Calculated properties

2H-copper(I) gallium oxide, (0001) biaxial strain, ε = -0.8%; HSE06+D3(BJ); calculated min. direct gap 3.570 eV; vs lab value: unstrained CuGaO2 (Pna21): band gap 1.47 eV (powder, diffuse reflectance absorption edge)
HfTiS4 (P-4m2); DFT-r2SCAN; calculated min. direct gap 0.616 eV
bismuth selenide iodide (Pnma, #62), constrained to the BiSI lattice; r2SCAN+D3(BJ); mean nearest-neighbor separation 2.893 Å; average distance from the Se site to its 3 nearest neighbors 2.801 Å
CsCl-type RuGa; DFT-r2SCAN; DOS within ~0.2 eV of EF 0.855 states/eV per atom; mean carrier speed at the Fermi energy 4.970 10⁵ m/s